B1 Mg2 N3 Zn1 (space group P6_3/mmc, hexagonal), ε_biax = -2.25% in the (0001) plane, all other strains zero | hybrid DFT (HSE06) | calculated band gap: 2.21 eV
C14H6Mn2O6 (space group P-1, triclinic), at 3 GPa | HSE06+D3 | calculated band gap: 3.94 eV
Hg1 Li2 S2 Se2 Sn1 (space group Fmm2, orthorhombic) | B1WC | calculated band gap: 1.96 eV
TaSn (space group I4/mmm) | WC | calculated band gap: 0.00 eV
As1 Ga1 In5 N5 (space group P3m1, trigonal) | hybrid DFT (HSE06) | calculated band gap: 0.00 eV
SrTa2O6 (space group P4/mmm), +2% biaxial strain in the (001) plane | r2SCANh | calculated band gap: 3.35 eV; vs lab value: unstrained SrTa2O6 (Pnma): band gap 4.4 eV (powder, diffuse-reflection absorption spectroscopy)
Ca3 Ga2 O6 (space group I4/mmm, tetragonal), -1% uniaxial deformation along [100] | PBEsol+D3 | calculated band gap: 1.50 eV
Mn3 Ni1 S6 (space group R-3, rhombohedral) | DFT-PBEsol | calculated band gap: 0.00 eV